Calculations on Cu4Nb2TiTa (space group P4mm, tetragonal) with SevenNet-l3i5 (machine-learned potential) yield a mean atomic volume of 15.0 Å³/atom.

With GW (G0W0 from PBEsol), we obtain for AlInCu2O4 (space group P2/m, monoclinic) a calculated E_gap of 2.25 eV.

With PBEsol, we obtain for MgCrSi (space group C2) a formation energy per atom of 0.08 eV atom⁻¹.

In the lab, Ga0.25Al0.75N (alloy, wurtzite, P63mc) shows a band gap of 5.25 eV (film, 300 K, deep-UV photoluminescence). Calculations on ordered Ga0.25Al0.75N (space group P3m1, trigonal) with HSE06 yield a calculated E_gap of 4.51 eV.

Calculations on Cd2SrAs2 (space group P-3m1, trigonal) (under uniaxial strain of +3% in the [1-100] direction) with optB88-vdW (remark: doubtful: the differences between the cells may be largely numerical noise or rounding; without LO-TO splitting) yield a highest phonon wavenumber at q = 0 (without LO–TO splitting) of 166 1/cm.

Calculations on AlGa4BP6 (space group Cm, monoclinic) with MACE-MPA-0 (machine-learned potential) yield a G_H of 40.95 GPa and a Young's modulus E in the Hill approximation of 105.3 GPa.

As measured, unstrained Bi8Te9 (R-3m) has a = 4.41, c = 103 Å. Calculations on Bi8Te9 (space group R-3m) (+1% biaxial strain in the (0001) plane) with r2SCAN+D3(BJ) yield an a-axis lattice constant of 4.457 Å, a c lattice constant of 104.5 Å, a density ρ of 7.819 g cm⁻³, an avg. NN distance r_NN of 3.103 Å, a shortest Te–neighbor distance in the first coordination shell of 3.069 Å and a first-shell Te bond distance (max.) of 3.274 Å.

As measured, WO3 (phase not stated) has a band gap of 2.8 eV (orthorhombic). With rev-vdW-DF2, we obtain for WO3 (space group Pm-3m) a calculated E_gap of 0.52 eV.

Measurements on FeTiO3 (R-3) find an ordered moment of 4 μB (for Fe, approximate, neutron diffraction). With PBEsol, we obtain for ilmenite (FeTiO3) an electronic density of states near the Fermi level (within about 0.2 eV) of 0.405 states/eV per atom, a spin polarisation of the electronic states near the Fermi level of -100 %, a maximum local spin moment of 3.542 μ_B and an energy difference ΔE with respect to the Pnma phase of -101.8 meV/atom.

With SCAN, we obtain for Sn2GePb (space group P3m1) (-3% uniaxial strain along [0001]) (remark: doubtful) an E(ε) − E(0) of 7.256 meV/atom.

With HSEsol, we obtain for 1T-VCl2 (space group P-3m1) (remark: not the ground state) a calculated E_gap of 3.67 eV.

Calculations on AlCuMn2 (space group Pmmm, orthorhombic) (+0.75% shear deformation between [010] and [100]) with MACE-MPA-0 (machine-learned potential) yield an E(ε) − E(0) of 0.264 meV/atom and a stress in shear of 0.864 GPa.

With PBEsol, we obtain for ZnSiO3 (space group Ibam) (+1% uniaxial strain along [010]) a conduction-band effective mass of 0.46 mₑ.

Calculations on half-Heusler TiPtGe (space group F-43m) (+0.5% biaxial strain in the (111) plane) with PBEsol yield a calculated E_gap of 0.84 eV.

Calculations on Cd2Sn4S3Se3 (space group P2/m) (+2% biaxial strain in the (100) plane) with PBEsol yield a first-shell Se bond distance (max.) of 2.994 Å and an out-of-plane strain normal to (100) of -2.043 %.

Calculations on AgCo (space group P-6m2, hexagonal) with EAM (force field) yield a bulk modulus K of 143 GPa.